Computed values

According to PBEsol, orthorhombic In₂B₂SbP₃ (No. 42) has a density of states within about 0.2 eV of the Fermi level of 0.400 states/eV per atom.

According to LDA, orthorhombic tungsten vanadium oxide (WVO₄) (No. 65) (uniaxial strain ∥ [100]: +2.4%) has a magnetic moment of 0.23 μB per atom.

According to PET-OMat-S (machine-learned potential), HfVTiN3 (P-3m1) (P-3m1 order with 33% unlike pairs) has a shear modulus (Hill average) of 135.8 GPa, a Young's modulus (Hill average) of 344.2 GPa, a highest zone-centre vibration of the computed cell of 574.7 cm⁻¹, an energy relative to the P3m1 order of 5.510 meV/atom, a Poisson's ratio (Hill average) of 0.268 and a longitudinal speed of sound in a polycrystal of 6.992 km/s.

According to GFN1-xTB (tight binding), an isolated sheet of NbWS₂Se₂ (both in-plane lattice constants changed by +1.5%) has a density of states within about 0.2 eV of the Fermi level of 0.781 states/eV per atom, an energy relative to the unstrained cell of 4.168 meV/atom and a mean in-plane stress, positive in tension of 1.224 N/m.

At the PW91 level, tetragonal perovskite SRO (No. 140) shows a density of states within about 0.2 eV of the Fermi level of 0.415 states/eV per atom, a spin polarisation near the Fermi level of -39.89 % and a largest spin moment on one atom of 1.300 μB. Measurements on SrRuO3 (Pnma) find an ordered moment of 1.4 μB (for Ru, neutron powder diffraction).

At the PBE level, monoclinic hafnium tungsten oxide (HfWO₅) (No. 6) (biaxially strained by +1% in the (100) plane) shows a volume of 14.2 Å³ per atom.

At the MACE-MPA-0 (machine-learned potential) level, cubic zirconium cobalt phosphide (ZrCoP) (No. 216) shows a formation energy of -0.85 eV per atom.

According to PET-OMat-S (machine-learned potential), monoclinic ordered In₀.₅Al₀.₅N (No. 6) has a volume of 10.8 Å³ per atom.

At the LDA+U level, tetragonal strontium calcium titanium oxide (SrCaTi₂O₆) (No. 123) (remark: doubtful) shows a hole mass (harmonic mean over directions) of 1.118 m_e.

According to PBEsol, tetragonal intermetallic Ag₂Cd (No. 139) (remark: without LO-TO splitting) has a highest zone-center phonon of 138 cm⁻¹.

At the LDA level, cubic chromium germanide (Cr₃Ge) (No. 221) (remark: doubtful) shows a mean Fermi velocity of 2.229 10⁵ m/s.

According to LDA, MoN (P63/mmc) (+2% biaxial strain in the (0001) plane, other dimensions held) has a mean distance to the nearest neighbour of 2.159 Å, a shortest distance from Mo to its first shell of neighbours of 2.144 Å and a longest distance from Mo to its first shell of neighbours of 2.203 Å.